ordered Ga0.2Al0.8Sb (space group Cm, monoclinic) / DFT (PBEsol) / harmonic mean of the directional hole effective masses: 0.148 m0 / isotropic shear modulus μ (Hill approximation): 29.44 GPa / isotropic Young's modulus in the Voigt–Reuss–Hill (VRH) scheme: 74.60 GPa / ν_H: 0.267 / Vickers hardness predicted by an empirical model: 4.445 GPa
PtZn2Cu4 (space group I4/mmm, tetragonal) / DFT (PBEsol) / K_0: 149 GPa
MgYZn4 (space group P6/mmm, hexagonal) / r2SCAN meta-GGA / c-axis resistivity–mean free path product: 10.84 10⁻¹⁶ Ω m²
TiPd2In (space group Fm-3m) / rVV10 / average volume per atom: 17.1 A^3/atom
Cs2NaLiS2 (space group P-4m2, tetragonal) / PET-OMat-S (machine-learned potential) / isotropic shear modulus μ (Hill approximation): 10.19 GPa / isotropic Young's modulus in the Voigt–Reuss–Hill (VRH) scheme: 26.07 GPa / C11: 35.15 GPa / C12: 15.56 GPa / C13: 14.23 GPa / C33: 23.33 GPa
β1-trinickel silicide, -1% axial strain in the [110] direction / r2SCAN meta-GGA (remark: without LO-TO splitting) / highest Γ-point phonon frequency: 345 cm^-1
CaAg2La (space group Fm-3m) / OFR2 / average volume per atom: 25.4 A^3/atom
WSTe (space group R3m, rhombohedral), under biaxial strain of +2% in the (0001) plane / BEEF-vdW / E(ε) − E(0): 10.20 meV/atom / half-trace of the in-plane stress tensor (compression negative): 3.479 GPa
Zn3S2Se (space group R3m, rhombohedral), +4.5% equibiaxial strain in (0001), other strain components zero / DFT-LDA / calculated minimum direct band gap: 1.435 eV
KAuC2 (space group P42/mmc, tetragonal), under biaxial strain of +2.4% in the (001) plane / DFT (PBEsol) / E(ε) − E(0): 18.94 meV/atom / half-trace of the in-plane stress tensor (compression negative): 4.926 GPa
SrAlSi (space group P4/nmm), on the lattice of CaAlSi / DFT (PBEsol) / e-ph resistivity at room temperature (I ∥ ab): 24.57 μΩ cm / c-axis resistivity due to electron-phonon scattering at room temperature: 51.16 μΩ cm / λ: 0.438 / mean free path of electrons at room temperature: 5.147 nm
ZnInGaSe3Te (space group P1, triclinic) / WC / average electron effective mass: 0.11 m0
GaPOS3 (space group P1, triclinic), -2.4% axial strain in the [001] direction / r2SCAN+rVV10 / calculated band gap: 3.18 eV
Rb3PSe4 (space group I-43m, cubic) / BEEF-vdW / average volume per atom: 37.1 A^3/atom
FeIn (space group P6/mmm, hexagonal) / HSE06 hybrid DFT / average volume per atom: 19.5 A^3/atom
Au5AgSi (space group P4/mmm) / DFT (PBEsol) (remark: without LO-TO splitting) / highest Γ-point phonon frequency: 288 cm^-1
Ca2PdAuP2 (space group Amm2, orthorhombic) / HSE06 hybrid DFT / calculated band gap: 0.00 eV
TiPt5P (space group P4/mmm, tetragonal), sheared by +0.75% between the [110] and [001] axes / DFT (PBEsol) / wavenumber of the lowest-lying optical phonon at the Brillouin zone centre (negative if imaginary): 72.30 cm^-1
zinc sulphide (ZnS) (space group P3m1, trigonal), under biaxial strain of -1% in the (10-10) plane / PET-OMAD-S+D3(BJ) (machine-learned potential) (remark: without LO-TO splitting) / highest Γ-point phonon frequency: 359 cm^-1 [experiment: unstrained ZnS (F-43m): highest zone-centre phonon = 277 cm⁻¹ (Raman scattering at room temperature)]
CuAl2-type CuIn2 (space group I4/mcm, tetragonal) / r2SCAN meta-GGA / calculated band gap: 0.00 eV
VRh (space group P2/m, monoclinic) / HSE06 hybrid DFT / average volume per atom: 13.2 A^3/atom [experiment: VRh (P4/mmm): volume = 13.58 Å³/atom (diffraction)]
LaAuGa2 (space group R-3m), -1.5% biaxial strain in the (0001) plane / r2SCAN+SOC / calculated band gap: 0.00 eV
NbZr2C (space group Cmcm, orthorhombic), under biaxial strain of +1% in the (010) plane / PET-OMat-S (machine-learned potential) / E(ε) − E(0): 2.695 meV/atom / half-trace of the in-plane stress tensor (compression negative): 2.475 GPa
TaFeIrAl (space group F-43m) / HSE06 hybrid DFT / calculated band gap: 0.00 eV
Li3Lu2ScPt3Sn3 (space group Imm2, orthorhombic), keeping the Li3Lu2ScPt3Ge3 lattice / DFT (PBEsol) / wavenumber of the lowest-lying optical phonon at the Brillouin zone centre (negative if imaginary): 76.25 cm^-1
Cu2InAlSe2S2 (space group P1, triclinic) / HISS / average electron effective mass: 0.20 m0
GaIn3As3Sb (space group P3m1, trigonal) / B3PW91 (remark: doubtful: the run may have ended in a false, metastable or unconverged electronic or spin state) / calculated minimum direct band gap: 0.486 eV
Ag6AsPS8 (space group Pm, monoclinic), under uniaxial strain of -2.4% in the [100] direction, other dimensions fixed / DD-PBE0 / calculated minimum direct band gap: 1.817 eV
RbNaO (space group F-43m, cubic) / HSE06 hybrid DFT / strong-absorption onset (α = 10 μm⁻¹): 3.918 eV / reflectivity at 589 nm: 7.494 % / refractive index at a wavelength of 589 nm: 1.754 / extinction coefficient k at 589 nm: 0.000 / refractive index at a wavelength of 193 nm: 1.381 / extinction coefficient k at 193 nm: 0.395
Ca2LuS3 (space group P-3m1, trigonal) / PBEsol+SOC / N(E) within ~0.2 eV of E_F: 0.206 states/eV per atom
ZrTe2Se (space group P21/m) / r2SCAN+D3(BJ) / ΔH_f: -0.97 eV per atom
HfNb2N (space group P4/nmm), +1% biaxial strain in the (001) plane / r2SCAN meta-GGA / wavenumber of the lowest-lying optical phonon at the Brillouin zone centre (negative if imaginary): 73.19 cm^-1